revTPSS run on orthorhombic ordered Ge0.0625Si0.9375 in No. 38, +1.5% biaxial strain in the (010) plane, other dimensions held finished: harmonic mean of the directional hole effective masses = 0.221 mₑ
r2SCAN run on tetragonal CuNd2O4 in No. 139 finished: electronic density of states near the Fermi level (within about 0.2 eV) = 0.347 states/eV per atom, near-EF spin polarization = 76.67 %, largest local spin magnetic moment μ_spin = 2.585 μ_B; vs experiment: ordered moment = 1.3 μB (for Nd, 0.4 K, neutron diffraction)
vdW-DF-C09 run on tetragonal MoZr2HfO8 in No. 115 finished: total magnetic moment per atom = 0.17 μB/atom
PET-OMat-S (machine-learned potential) run on rhombohedral CuNi2Co2 in No. 160, -0.75% biaxial strain in the (0001) plane finished: strain energy Es = 1.606 meV per atom, ⟨σ∥⟩ (tension positive) = -3.184 GPa
PBEsol run on orthorhombic Sn4MgBa3O12 in No. 25 finished: density = 6.573 g/cc, avg. NN distance rNN = 2.143 angstrom, lattice constant a = 5.783 angstrom, b-axis lattice constant = 8.144 angstrom, cell length c = 5.918 angstrom, average of the 12 shortest interatomic distances from the Mg site = 2.810 angstrom
r2SCAN run on monoclinic BiIn2Ag2 in No. 8 (remark: doubtful: it includes the strain energy of another functional's geometry) finished: enthalpy of formation = 0.11 eV atom⁻¹
PET-MAD-S 1.6 (machine-learned potential) run on ScY6Li in P-6m2 finished: bulk modulus = 33 GPa
PBE run on tetragonal CuInH2O2 in No. 115, at 6 GPa (remark: doubtful) finished: electronic density of states near the Fermi level (within about 0.2 eV) = 0.095 states/eV per atom
PBEsol run on tetragonal Al3As2Sb in No. 119 (remark: doubtful) finished: electron effective mass = 0.33 mₑ
r2SCAN run on NbVC in P3m1 finished: volume = 12.5 Å³/atom
HSEsol run on orthorhombic IrSbS in No. 29 finished: calculated smallest direct gap = 2.219 eV
MACE-MPA-0 (machine-learned potential) run on orthorhombic Mo2Ti in No. 69, +1% biaxial strain in the (010) plane finished: volume = 16.0 Å³/atom